Crystal; Space group; Case; Functional; Remark; Result; experimental value
Ba₂YInTe₅; Cmc2₁, orthorhombic; -; DFT-r2SCAN; -; computed band-gap energy 1.11 eV; band gap 1.36 eV (powder, diffuse reflectance)
Nb₂CAs MAX phase; P6₃/mmc, hexagonal; -; AM05; -; average volume per atom 14.1 Å³ per atom; -
In₂AlSb₃; P3m1, trigonal; -1% uniaxial strain along [11-20]; DFT (LDA); -; average transverse strain 0.277 %; -
cubic perovskite CaVO₃; -; at 6 GPa; DFT-r2SCAN; -; "electronic density of states near the Fermi level (within about 0.2 eV) 0.308 states/eV per atom; spin polarisation near the Fermi level 43.54 %"; -
InGaAl₂O₆; Cm, monoclinic; +1% biaxial strain in the (001) plane; DFT (LDA); -; "largest O–ligand distance in the first coordination shell 2.059 Å; εzz (z normal to the (001) plane) -0.924 %"; -
Cu₂Al₃; P3̄m1, trigonal; +1.6% biaxial strain in the (0001) plane, other dimensions held; PET-OMat-S (machine-learned potential); without LO-TO splitting; top zone-centre optical mode 332 cm^-1; -
SnSiGe₂O₈; C2/c, monoclinic; -; RPBE; -; effective mass of electrons 0.28 m0; -
YSc₄N₅; Immm, orthorhombic; -; DFT-PBEsol; -; average volume per atom 11.8 Å³ per atom; -
GeSc2TiO6; R3; +2% biaxial strain in the (0001) plane, other dimensions held; DFT-PBEsol; -; effective mass of electrons 2.51 m0; -
barium hexaboride; Pm3̄m, cubic; -1.5% biaxial strain in the (111) plane; DFT-PBEsol; -; average volume per atom 10.7 Å³ per atom; unstrained BaB6 (Pm-3m): volume 11.11 Å³/atom (diffraction)
Ta₃Ti; Cmmm, orthorhombic; -; DFT-PBE; -; "calculated density 13.60 g/cm³; mean NN distance 2.852 Å; lattice parameter along the a axis 3.319 Å; b-axis lattice constant 4.654 Å; c lattice constant 9.339 Å; average of the 8 shortest interatomic distances from the Ti site 2.854 Å"; -
Ba2YTi3O8; P4/mmm; +3% shear strain between [001] and [100]; DFT-PBE; -; "electronic density of states near the Fermi level (within about 0.4 eV) 0.321 states/eV per atom; strain energy Es 2.796 meV/atom; shear stress 2.280 GPa"; -